Simulation summary

HfTi₃C₂N₂ (I4/mmm, no. 139) | PBEsol | volume per atom: 10 Å3/atom
HgSe (Pnma, no. 62) | PET-OMAD-S+D3(BJ) (machine-learned potential) (remark: doubtful: it relaxed to a cell whose proportions differ from the given one's by over 8%) | volume per atom: 25 Å3/atom [observed: HgSe (F-43m): volume = 28.07 Å³/atom (diffraction)]
In₄N₂PAs (I4̄, no. 82), -1.5% equibiaxial strain in (001) | PBEsol | volume per atom: 20 Å3/atom
LaAg4In (F-43m) | r2SCAN | volume per atom: 21 Å3/atom